Crystal  Symmetry  Case  Theory  Remark  Result  experiment
rhombohedral WAl₅ intermetallic  R32, #155  biaxially strained by -2% in the (101̄0) plane  OFR2  -  near-Fermi-level density of states (DOS, window half-width ≈ 0.2 eV) 0.249 states/eV per atom; strain energy Es 12.05 meV/atom; mean in-plane stress (negative in compression) -6.270 GPa  -
monoclinic MgCd₅S₃Te₃  Cm, #8  -  MACE-MPA-0 (machine-learned potential)  -  bulk modulus B 40 GPa  -
brookite (TiO₂)  -  [001]–[100] shear strain: +5.4%  optPBE-vdW  -  electron band mass 1.38 m_e  unstrained TiO2 (anatase, I41/amd): electron mass = 1 m_e (approximate)
tetragonal Mg₂SnS₄ (magnesium tin sulfide)  I4̄2m, #121  -  PBEsol  -  static relative permittivity 7.4  -
ScTi5N6  C2/m  -  mTASK  -  calculated bandgap energy 0.00 eV  -
rhombohedral Zn₂Cd₅Se₃Te₄  R3m, #160  [11̄00]–[112̄0] shear strain: +3.38%  PBEsol  -  strain energy Es 2.056 meV/atom; shearing stress (τ) 0.650 GPa  -
orthorhombic ordered Cd₀.₅Hg₀.₅S  Pna2₁, #33  biaxially strained by +0.75% in the (001) plane  r²SCAN+SOC  -  electron band mass 0.09 m_e  -
tetragonal Zr₅MnRh₄ intermetallic  P4/mmm, #123  constrained to the Ti₅MnRh₄ lattice  PBEsol  -  near-Fermi-level density of states (DOS, window half-width ≈ 0.2 eV) 0.707 states/eV per atom  -
VPt4Se10  C2/m  -  r²SCAN+rVV10  -  average volume per atom 21.1 Å^3/atom  -
Ag2Pt2Ga  Immm  -  PET-MAD-S 1.6 (machine-learned potential)  -  average volume per atom 17.6 Å^3/atom  -
Fe3Co2Ni7  C2  +2% biaxial strain in the (001) plane  PBEsol  -  average volume per atom 10.9 Å^3/atom  -
orthorhombic Nb₅Cd intermetallic  Cmmm, #65  -  PET-MAD-S 1.6 (machine-learned potential)  without LO-TO splitting  highest Γ-point phonon frequency 222 cm^-1  -
tetragonal ZnIn₈ intermetallic  I4/mmm, #139  -  PBEsol  doubtful  near-Fermi-level density of states (DOS, window half-width ≈ 0.2 eV) 0.406 states/eV per atom  -
orthorhombic AlIn₂NSb₂  F222, #22  -  PET-OMAD-S (machine-learned potential)  without LO-TO splitting  highest Γ-point phonon frequency 330 cm^-1  -
BaCaSbBr  R-3m  -  r2SCAN  -  elastic stiffness constant C33 39.03 GPa; elastic stiffness constant C44 19.66 GPa; Poisson's ratio (Voigt–Reuss–Hill average) 0.298; polycrystalline longitudinal elastic wave velocity vl 3.461 km s⁻¹; speed of sound (shear waves, polycrystal) 1.857 km s⁻¹; elastic-constant Debye temperature TD 182.4 K  -
cubic WRhCoCu intermetallic  F4̄3m, #216  constrained to the NbRhCoCu lattice  r2SCAN  -  bulk modulus B 226 GPa  -
cubic EuB₆ (europium boride)  Pm3̄m, #221  -  PET-OMat-S (machine-learned potential)  -  polycrystalline longitudinal elastic wave velocity vl 7.243 km s⁻¹; speed of sound (shear waves, polycrystal) 4.166 km s⁻¹; elastic-constant Debye temperature TD 633.4 K  Debye temperature = 735 K
CGe13Si2  P3m1  -  r2SCAN  -  average volume per atom 21.1 Å^3/atom  -
orthorhombic NbPd₂ intermetallic  Immm, #71  6 GPa  r2SCAN  -  lattice constant a 2.800 Å; unit-cell parameter b 3.900 Å; unit cell dimension c 8.333 Å; density 11.16 g/cm³; mean nearest-neighbor separation 2.773 Å; minimum distance from Nb to its nearest neighbors 2.773 Å  -
rhombohedral Ba₂BiCl (barium bismuth chloride)  R3̄m, #166  -  HSE06  -  elastic stiffness constant C33 20.76 GPa; elastic stiffness constant C44 12.54 GPa; Poisson's ratio (Voigt–Reuss–Hill average) 0.271; polycrystalline longitudinal elastic wave velocity vl 2.563 km s⁻¹; speed of sound (shear waves, polycrystal) 1.437 km s⁻¹; elastic-constant Debye temperature TD 137.6 K  -
orthorhombic CaSn₂Se₃ (calcium tin selenide)  Immm, #71  -  r2SCAN  -  calculated bandgap energy 0.65 eV  -
trigonal Ti₂PdNi₃Al₂ intermetallic  P3m1, #156  uniaxial [11̄00] strain of -1%  PET-OMAD-S (machine-learned potential)  -  strain energy Es 0.777 meV/atom; longitudinal stress in uniaxial tension (+) or compression (−) -1.832 GPa  -
TeF6  Im-3m  at 6 GPa  GW (G₀W₀@PBE)  -  calculated bandgap energy 9.75 eV  -
monoclinic SnLi₂GeS₄  Cm, #8  biaxially strained by -1% in the (100) plane  r2SCAN  doubtful  directionally averaged hole effective mass (harmonic mean) 0.649 m_e  -
Heusler MnCo2Si  Fm-3m  -1.6% biaxial strain in the (001) plane  PET-OMat-S (machine-learned potential)  -  strain energy Es 4.084 meV/atom; mean in-plane stress (negative in compression) -3.461 GPa  -
orthorhombic UPt intermetallic  Cmcm, #63  biaxially strained by +1.2% in the (001) plane  PBEsol  doubtful: a label or description may not fit the structure that was computed  average volume per atom 20.3 Å^3/atom  unstrained UPt (Cmcm): volume = 21.93 Å³/atom (diffraction)
tetragonal TaCo intermetallic  P4/mmm, #123  -  OFR2  -  average volume per atom 13.7 Å^3/atom  -
monoclinic C₈H₈BrNO₂  P2₁, #4  -  rVV10  doubtful  directionally averaged hole effective mass (harmonic mean) 8.756 m_e  -
rhombohedral Cu₅Ge (copper germanide)  R32, #155  uniaxial [112̄0] strain of +1.5%  MS2  -  calculated bandgap energy 0.00 eV  -
In4GaB2Sb7  Imm2  -  PBEsol  -  average volume per atom 28.1 Å^3/atom  -
monoclinic HfBaAsPO₈  Cm, #8  biaxially strained by +0.8% in the (100) plane  mBJ  doubtful  directionally averaged hole effective mass (harmonic mean) 6.022 m_e  -
orthorhombic ordered PbSe₀.₅S₁.₅  Fmm2, #42  -  revPBE0  -  calculated bandgap energy 1.05 eV  -